{"compound": "ordered SrCl1.5I0.5", "space_group": "P-6m2, hexagonal", "method": "DFT (LDA)", "electron effective mass m* [mₑ]": 0.45}
{"compound": "D019 Ti3In", "space_group": "P63/mmc", "system": "(0001) surface, 9.5 Å film", "method": "DFT (r2SCAN)", "computed band gap [eV]": 0.0}
{"compound": "Nb4Ta2C3 (100) surface", "space_group": "C2/m, monoclinic", "system": "8.1 Å slab", "method": "DFT-PBE", "work function φ [eV]": 3.7}
{"compound": "K2MgNiF6", "space_group": "P4/mmm, tetragonal", "method": "DFT (r2SCAN)", "volume per atom [A^3/atom]": 13}
{"compound": "ordered Hf0.5Zr0.5GeO4", "space_group": "P422, tetragonal", "method": "MACE-MPA-0 (machine-learned potential)", "second-order elastic constant C44 [GPa]": 59.58, "Γ-point frequency of the computational cell's topmost phonon branch [cm^-1]": 744.7, "Poisson's ratio (Hill)": 0.349, "v_L (polycrystal) [km/s]": 6.743, "polycrystalline transverse sound velocity [km/s]": 3.248, "Debye characteristic temperature from elastic data [K]": 495.4}
{"compound": "ordered Sn0.5Ge0.5Se0.5Te0.5 (11-20) surface", "space_group": "R3m, rhombohedral", "system": "8.3 Å slab", "method": "HSE03", "computed band gap [eV]": 0.9}
{"compound": "ordered NbAs0.25P0.75", "space_group": "Cm, monoclinic", "system": "V_P^× center (site 2 of 3), 24-site supercell, all Δμ = 0 relative to the elemental phases", "method": "AM05", "remark": "doubtful: it includes the strain energy of another functional's geometry", "formation energy [eV]": 4.8}
{"compound": "KAuS", "space_group": "Cmcm, orthorhombic", "system": "N_S center, 1 in every 8 substituted", "method": "r2SCAN+rVV10", "net spin magnetization integrated over the cell [Bohr magnetons]": 1, "largest single-site spin moment (m_max) [Bohr magnetons]": 0.564}
{"compound": "La2AuCuSe4", "space_group": "Pma2", "method": "SevenNet-0 (machine-learned potential)", "volume per atom [A^3/atom]": 25}
{"compound": "FeSi-type rhodium germanide", "system": "Sn_Ge center, 1 in every 16 substituted", "method": "PET-MAD-S 1.6 (machine-learned potential)", "substitutional energy [eV]": 0.2}
{"compound": "BeGeAs2", "space_group": "R3m", "method": "DFT-PBEsol", "remark": "doubtful: it includes the strain energy of another functional's geometry", "formation energy [eV per atom]": -0.1}
{"compound": "Ba2CaPbNb4O12", "space_group": "Fmmm, orthorhombic", "method": "DFT-PBEsol", "near-Fermi-level density of states (DOS, window half-width ≈ 0.4 eV) [states/eV per atom]": 0.280}
{"compound": "W4Re3", "space_group": "I4mm, tetragonal", "system": "Ta_W center (site 2 of 4), doped with 12.5% tantalum", "method": "DFT (LDA)", "cell parameter a [Å]": 3.121, "c-axis lattice parameter [Å]": 21.89, "average distance from the dopant site to its 8 nearest neighbors [Å]": 2.722, "per-atom volume change ΔV/V_0 [%]": 0.669}
{"compound": "YBiSbO4Br", "space_group": "I4/mmm", "method": "DFT (r2SCAN)", "hole effective mass (harmonic mean over directions) [mₑ]": 1.118, "energy relative to the composition-weighted average of YBi2O4Br and YSb2O4Br in their P4/mmm forms [meV/atom]": -19.30}
{"compound": "HfWN2 (11-20) surface", "space_group": "P-6m2, hexagonal", "system": "5.9 Å slab", "method": "DFT-PBE", "near-Fermi-level density of states (DOS, window half-width ≈ 0.2 eV) [states/eV per atom]": 0.637}
{"compound": "V2MnFe", "space_group": "P4/mmm, tetragonal", "system": "Fe_Mn^× center, 32 atoms/cell", "method": "DFT-PBE", "near-Fermi-level density of states (DOS, window half-width ≈ 0.4 eV) [states/eV per atom]": 0.957, "spin polarization near E_F [%]": 36.49, "net spin magnetization integrated over the cell [Bohr magnetons]": 6.292, "largest single-site spin moment (m_max) [Bohr magnetons]": 1.039}
{"compound": "rh-indium sesquioxide (0001) surface", "system": "12.1 Å slab", "method": "LAK", "remark": "doubtful: it includes the strain energy of another functional's geometry", "surface energy [J m⁻²]": 1.5}
{"compound": "YAlO3", "space_group": "R32", "method": "SevenNet-l3i5 (machine-learned potential)", "Hill shear modulus [GPa]": 70.81, "E_Hill [GPa]": 185.5, "second-order elastic constant C11 [GPa]": 290.9, "second-order elastic constant C12 [GPa]": 142.2, "second-order elastic constant C13 [GPa]": 104.6, "second-order elastic constant C33 [GPa]": 211.9}
{"compound": "Li2O", "space_group": "Fm-3m", "system": "(111) surface, 15.9 Å film", "method": "HSE06@PBE", "ionisation energy [eV]": 5.2}
{"compound": "PtPdSi", "space_group": "I-4m2, tetragonal", "system": "Ag_Pd center, 1 in every 8 substituted", "method": "revTPSS", "near-Fermi-level density of states (DOS, window half-width ≈ 0.4 eV) [states/eV per atom]": 0.446}
{"compound": "ordered ZnSe0.5Te0.5", "space_group": "P3m1, trigonal", "method": "SevenNet-0 (machine-learned potential)", "remark": "without LO-TO splitting", "highest-frequency Γ mode without LO–TO splitting [cm^-1]": 185}
{"compound": "orthorhombic tin(II) selenide", "space_group": "Pnma, orthorhombic", "system": "sheet, number of layers: 4", "method": "rev-vdW-DF2", "E_vac − E_CBM [eV]": 3.9, "experiment": "SnSe (orthorhombic (GeS-type, Pnma)): electron affinity = 4.03 eV ((100) face, photoemission plus optical absorption)"}
{"compound": "Cu2ScInW4O16", "space_group": "C2, monoclinic", "method": "DFT (r2SCAN)", "remark": "doubtful", "electron effective mass m* [mₑ]": 2.88}
{"compound": "GeSi2", "space_group": "C2/m", "system": "neutral Cu interstitial, 36-atom cell, Ge-rich", "method": "RPBE", "remark": "doubtful: it includes the strain energy of another functional's geometry", "formation energy [eV]": 1.6}
{"compound": "Sn2SiGe", "space_group": "Imm2", "method": "DFT (r2SCAN)", "remark": "doubtful: it includes the strain energy of another functional's geometry", "formation energy [eV per atom]": 0.1}
{"compound": "Cu2Al3 (10-10) surface", "space_group": "P-3m1, trigonal", "system": "7.2 Å slab", "method": "DFT-PBE", "remark": "doubtful: the k-mesh, or the interpolation on it, may be too coarse", "near-Fermi-level density of states (DOS, window half-width ≈ 0.2 eV) [states/eV per atom]": 0.407}
{"compound": "alpha-quartz silicon dioxide", "space_group": "P3221, trigonal", "method": "DFT (r2SCAN)", "computed maximum bandgap in the neighbourhood of the Fermi energy [eV]": 6.598, "computed HOMO-LUMO energy gap ΔE_HL [eV]": 6.598, "experiment": "band gap = 9.0 eV (quartz, approximate)"}
{"compound": "GeC2N4", "space_group": "Pn-3m, cubic", "method": "WC", "formation energy [eV per atom]": 0.2}
{"compound": "GeSi3C3Sn", "space_group": "P3m1", "system": "Al substituting for Ge, 1 in 4", "method": "DFT-PBEsol", "near-Fermi-level density of states (DOS, window half-width ≈ 0.4 eV) [states/eV per atom]": 0.166}
{"compound": "zinc(II) oxide", "system": "(100) film, about 11 Å thick, with cadmium in place of the outermost zinc", "method": "DFT-PBEsol", "ionisation energy [eV]": 5.6}
{"compound": "V2ZnAl", "space_group": "P4/mmm, tetragonal", "method": "PW91", "near-Fermi-level density of states (DOS, window half-width ≈ 0.2 eV) [states/eV per atom]": 0.722}
{"compound": "Mo2Te3S", "space_group": "Cm", "system": "sheet, 1 layer", "method": "r2SCAN+rVV10", "cleaving energy [J m⁻²]": 0.4}